DFT results

PET-MAD-S 1.6+D3(BJ) (machine-learned potential) predicts that ordered In0.5Al0.5Sb (#115) (+1.6% [001] uniaxial strain) (remark: without LO-TO splitting) has a maximum zone-center phonon frequency (no LO-TO splitting) of 314 cm-1.
PBE+D3(BJ) gives ordered AlP0.75As0.25 (#38) (remark: without LO-TO splitting) a maximum zone-center phonon frequency (no LO-TO splitting) of 438 cm-1.
DFT-PBEsol predicts that ordered Si0.5Ge0.5 (#51) ((100)-plane biaxial strain: +1.2%) (remark: without LO-TO splitting) has a maximum zone-center phonon frequency (no LO-TO splitting) of 472 cm-1. As measured, Si0.5Ge0.5 (diamond-type random alloy, Fd-3m) has a highest zone-centre phonon of 490 cm⁻¹ (film, 300 K, Raman scattering).
PET-MAD-S 1.6 (machine-learned potential) predicts that CdSnN2 (cadmium tin nitride) (#160) (remark: without LO-TO splitting) has a maximum zone-center phonon frequency (no LO-TO splitting) of 677 cm-1.